Computed values

formula & space group & case & theory & remark & result & lab value \\
\hline
inverse perovskite OSnSr3 & - & -3% uniaxial strain parallel to [110] & PBE+D2 & - & average volume per atom 26 Å3/atom & - \\
CO2 & No. 15 & - & DFT (PBE) & - & average volume per atom 8 Å3/atom & CO2 (Pa-3): volume 14.82 Å³/atom (150 K, diffraction) \\
Ti2CN & R-3m & +2.25% biaxial strain in the (0001) plane & DFT-LDA & - & average volume per atom 10 Å3/atom & - \\
FeMoO7Sr3 & No. 107 & - & r2SCAN meta-GGA & - & net magnetization 0.0 μ_B/atom & - \\
AgCl & Pm-3m & - & PBE+D3(BJ) & - & average volume per atom 19 Å3/atom & AgCl (Fm-3m): volume 21.33 Å³/atom (diffraction) \\
ordered PbHf0.5Ti0.5S3 & No. 25 & 6 GPa & DFT (PBEsol) & - & calculated energy gap 0.3 eV & - \\
MoNbS3Se & No. 156 & 1 GPa & GFN1-xTB (tight binding) & doubtful: it relaxed to a cell whose proportions differ from the given one's by over 8% & average volume per atom 17 Å3/atom & - \\
ordered Mg0.5Cd0.5S0.5Se0.5 & No. 156 & - & GW (G0W0 from PBEsol) & - & calculated energy gap 2.8 eV & - \\
Si8C7Ge & P3m1 & - & r2SCAN meta-GGA & - & DOS within ~0.4 eV of EF 0.104 states/eV per atom & - \\
wurtzite ZnSe & P63mc & - & DFT (PBEsol) & - & calculated minimum direct band gap 1.286 eV & band gap 2.8 eV (wurtzite) \\
CaO6SbTa & No. 216 & - & HSE03 & - & calculated minimum direct band gap 4.637 eV & - \\
ordered Hf0.5Ti0.5GeSi & No. 22 & biaxially strained by +1.2% in the (001) plane & DFT (PBE) & - & d_max from Hf to its first coordination shell 2.931 Å; strain along the (001) plane normal -0.533 % & - \\
L21 CuRh2Sn & - & +3.6% (001) biaxial strain, out-of-plane dimension fixed & MACE-MPA-0 (machine-learned potential) & - & elastic strain energy 36.91 meV atom⁻¹; mean in-plane stress σ∥ (positive = tensile) 9.873 GPa & - \\
ordered Ga0.375Al0.625As & No. 156 & biaxially strained by +1.2% in the (11-20) plane & r2SCAN meta-GGA & - & calculated energy gap 1.2 eV & - \\
Fe3Mn & No. 221 & - & MEAM (force field) & - & Hill shear modulus 46.34 GPa; polycrystalline Young's modulus (Hill) 127.0 GPa; second-order elastic constant C11 193.3 GPa; second-order elastic constant C12 149.3 GPa; second-order elastic constant C44 75.91 GPa; Poisson's ratio νH in the Hill approximation 0.371 & - \\
Ag4Cu3In3 & No. 38 & 10 GPa & DFT (PBEsol) & - & average volume per atom 16 Å3/atom & - \\
CoNiGeSi & P21 & - & PET-OMat-S (machine-learned potential) & - & average volume per atom 12 Å3/atom & - \\
ordered Sn0.375Si0.125Ge0.5 & No. 156 & - & PET-OMAD-S+D3(BJ) (machine-learned potential) & - & average volume per atom 26 Å3/atom & - \\
ordered Sc0.5Ga0.5N & No. 166 & at the lattice parameters of ScInN2 & PET-OMAD-S (machine-learned potential) & - & second-order elastic constant C11 251.9 GPa; second-order elastic constant C12 68.91 GPa; second-order elastic constant C13 11.57 GPa; second-order elastic constant C33 287.6 GPa; second-order elastic constant C44 21.01 GPa & - \\
AgCoRu2 & No. 191 & - & DFT (PBEsol) & - & net magnetization 1.1 μ_B/atom & - \\
MgO3Ti & No. 140 & 4 GPa & DFT (PBE) & - & unit-cell parameter a 5.267 Å; cell parameter along the c axis 7.509 Å; ρ 3.831 g cm⁻³; ⟨dNN⟩ 1.986 Å; shortest center-to-vertex distance in the O coordination polyhedron 1.877 Å; d_max from O to its first coordination shell 1.963 Å & MgO3Ti (geikielite, rhombohedral, R-3) at ambient pressure: density 3.896 g/cm³ (X-ray) \\
C6Cr3Nb2Ta & No. 174 & - & DFT (PBEsol) & - & ρ 7.771 g cm⁻³; ⟨dNN⟩ 1.969 Å; unit-cell parameter a 5.076 Å; cell parameter along the c axis 5.697 Å; mean first-shell distance at the Cr site 1.974 Å & - \\
Ni & Fm-3m & - & DFT-LDA & - & DOS within ~0.2 eV of EF 1.636 states/eV per atom; average electron speed at the Fermi level 2.900 10⁵ m/s; spin polarization near EF -78.26 %; Hill shear modulus 116.8 GPa; polycrystalline Young's modulus (Hill) 304.1 GPa; second-order elastic constant C11 354.3 GPa & shear modulus 76 GPa (typical value), Young's modulus 207 GPa (fcc, average), C11 246.5 GPa (single crystal, 293 K, adiabatic) \\
tr6-CaSi2 & - & - & DFT (PBEsol) & - & DOS within ~0.2 eV of EF 0.176 states/eV per atom; Hill shear modulus 39.53 GPa; polycrystalline Young's modulus (Hill) 98.80 GPa; second-order elastic constant C11 133.2 GPa; second-order elastic constant C12 55.90 GPa; second-order elastic constant C13 34.75 GPa & - \\
AgAlNbRu & No. 216 & - & r2SCAN+rVV10 & - & DOS within ~0.2 eV of EF 0.955 states/eV per atom; average electron speed at the Fermi level 2.575 10⁵ m/s & - \\
1T-HfSe2 & - & 1 GPa & r2SCAN+D3(BJ) & - & unit-cell parameter a 3.733 Å; cell parameter along the c axis 6.084 Å; ρ 7.611 g cm⁻³; ⟨dNN⟩ 2.660 Å; shortest center-to-vertex distance in the Se coordination polyhedron 2.660 Å; d_max from Se to its first coordination shell 2.660 Å & HfSe2 (P-3m1) at ambient pressure: density 7.46 g/cm³; HfSe2 (octahedral coordination, P-3m1) at ambient pressure: a = 3.748, c = 6.159 Å \\
B2 MnNi & - & - & LAK & - & average volume per atom 13 Å3/atom & volume 13.23 Å³/atom (diffraction) \\
Br3Cs2I3Sn & No. 42 & - & DFT-LDA & - & ΔHf -1.4 eV per atom & - \\
Mo2NbSi8Ti & No. 6 & - & DFT (PBEsol) & - & DOS within ~0.4 eV of EF 0.485 states/eV per atom & - \\
CdMgO6Zn4 & No. 156 & biaxially strained by +1.6% in the (0001) plane & DFT (PBEsol) & doubtful: it includes the strain energy of another functional's geometry & elastic strain energy 9.307 meV atom⁻¹ & - \\
AlInO3 & No. 155 & - & DFT (PBE) & - & second-order elastic constant C33 283.3 GPa; second-order elastic constant C44 74.68 GPa; Poisson's ratio νH in the Hill approximation 0.305; polycrystalline P-wave velocity 7.176 km s⁻¹; vt (polycrystal) 3.804 km s⁻¹; elastic-constant Debye temperature TD 570.8 K & - \\
GaNi2Ru & No. 225 & - & MS2 & doubtful & ΔHf 0.0 eV per atom & - \\